Calculated properties

We ran DFT-r2SCAN on orthorhombic MnPd2 (Pnma) and found that its calculated energy band gap is 0.00 eV.
We ran DFT-r2SCAN on hexagonal Hf2GeN(10-10) surface (P63/mmc) and found that its work function is 3.34 eV.
We ran a fit to the RPA's screening (on r2SCAN's bands) on Ag2HgSiSe2S2 (C2) and found that its screening parameter μ is 1.23 Å⁻¹.
We ran DFT-r2SCAN on Nb3Sn (P42/n) and found that its net magnetization is 0.00 μB/atom.
We ran RPBE on the (110) surface of In3GaSb4 (P-43m) (remark: on (110), nearest to In) and found that its RPBE dissociative adsorption energy of CO2 (adjacent fragments) is 1.24 eV.
When orthorhombic Zr2Co2Ga (Immm) is calculated with DFT-r2SCAN, the average volume per atom is 16.0 A^3/atom.
We ran DFT-r2SCAN on monoclinic Mn3Pd7(310) surface (C2/m) and found that its E_surf is 1.69 J m⁻².
When tetragonal DyBi2O4Cl (P4/mmm) is calculated with DFT-r2SCAN, the average volume per atom is 16.7 A^3/atom. As measured, DyBi2O4Cl (P4/mmm) has a volume of 16.52 Å³/atom (diffraction).
When monoclinic Na2Ca3Si3O10 (C2/c) is calculated with DFT-r2SCAN, the E_form is -3.07 eV atom⁻¹.
When interstitial S in cubic NiP2 (Pa-3) is calculated with DFT-r2SCAN (remark: with one P atom pushed out of its site), the lattice volume expansion due to a single sulfur interstitial is 22.2 Å3.
When stannite Cu2HgGeTe4(001) surface is calculated with DFT-r2SCAN (remark: on (001), next to Cu and Te), the r2SCAN activation energy for H2 dissociation from the gas phase is 1.782 eV, the dissociative chemisorption energy of H2 with fragments on neighbouring sites at the r²SCAN level is 1.65 eV and the r2SCAN saddle-point energy for H2 dissociation is 1.78 eV.
When monoclinic Ca3Al2TiSi3O13F2(100) surface (Cc) is calculated with DFT-r2SCAN, the E_surf is 0.98 J m⁻².
We ran DFT-HSE06 on cubic La2CdO4 (Fd-3m) and found that its average volume per atom is 18.1 A^3/atom.
When PbSn(BO3)2 (R-3) is calculated with DFT-r2SCAN, the G-modulus is 50 GPa and the Young's modulus is 133 GPa.
We ran a Pourbaix diagram (r2SCAN, with tabulated energies of ions and oxides) on monoclinic Ca4AsCl5 (C2/m) (pH: 7) and found that its ΔG_pbx (pH 7, 1.23 V) is 1.75 eV atom⁻¹, its fraction of atoms, not counting oxygen and hydrogen, that pass into solution or the gas phase at pH 7 and a potential of 1.23 V is 100 % and its volume of oxygen-bearing solid decomposition products relative to the original volume at 1.23 V and pH 7 is 0.0.
We ran DFT-r2SCAN on orthorhombic La3Pd2Cu3(021) surface (Cmcm) and found that its E_surf is 1.04 J m⁻².
We ran DFT-r2SCAN on tetragonal Hf4TaOs5(001) surface (P4/mmm) and found that its E_surf is 2.93 J m⁻².
When a zirconium-for-niobium substitution (ZrNb) in orthorhombic K2CuNbSe4 (Fddd) is calculated with the study of a defect (r2SCAN+rVV10, against HSE06's band edges, with one trapped carrier's self-interaction removed), the formation energy of the defect with the Fermi level at mid-gap, under growth conditions that favour it is 0.74 eV.
We ran r2SCAN+U on Ni7SnB16O32 (C2) and found that its average volume per atom is 8.0 A^3/atom.
When cubic Rh2TaGa(110) surface (Fm-3m) is calculated with DFT-r2SCAN, the E_surf is 1.55 J m⁻².
When the (0001) surface of ErNi4B (P6/mmm) is calculated with learned potential, on a structure that it relaxed and DFT didn't, the ML-potential ΔE_ads(CO) on the ML-relaxed, not DFT-relaxed, structure is -1.77 eV.
We ran HSE06 with spin-orbit coupling where it matters, at 300 K on monoclinic Ga3AlN4 (Cm) and found that its HSE06 electron DOS mass is 0.23 mₑ.
When cubic ScAl26P27 (F-43m) is calculated with B3LYP, the mass density is 2.30 g/cm³ and the formation energy ΔEcp relative to the most competing phases is 25 meV atom⁻¹.
We ran r2SCAN+rVV10 on tetragonal Ga4GeSb2Te (I-4) and found that its incompressibility is 56 GPa.
When trigonal Mn2Ru3Al4 (P-3m1) is calculated with DFT-r2SCAN, the mass density is 7.06 g/cm³, the formation energy ΔEcp relative to the most competing phases is 152 meV atom⁻¹, the cohesive energy is 4.88 eV atom⁻¹ and the DOS at the Fermi level is 0.25 per eV per atom.
When monoclinic LiBa2In3 (Cm) is calculated with r2SCAN+rVV10, the calculated energy band gap is 0.00 eV.
We ran DFT-r2SCAN on an isolated Si solute atom in hexagonal Zr2Al3C4 (P63/mmc) and found that its ΔH_sol(Si on C site) is 1.83 eV, its heat of solution of silicon on the carbon sublattice at the solubility limit is 2.05 eV and its Si_C defect relaxation volume ΔV_rel is 14.1 Å3.
We ran DFT-r2SCAN on Mg5TeSe4 (I-4m2) and found that its average volume per atom is 27.6 A^3/atom.
We ran DFT-r2SCAN on orthorhombic Ca2AuZn (Amm2) and found that its net magnetization is 0.00 μB/atom.
When a neutral oxygen-site vacancy (VO) in monoclinic K2Cd2O3 (P21/c) (O-rich) is calculated with DFT-r2SCAN, the defect formation enthalpy ΔHf is 2.87 eV.
We ran DFT-r2SCAN on cubic GeF3 (Fm-3m) and found that its net magnetization is 0.00 μB/atom.
When the (211) surface of ScMgAl2 (P4/mmm) is calculated with r2SCAN+rVV10, the E_surf is 1.57 J m⁻².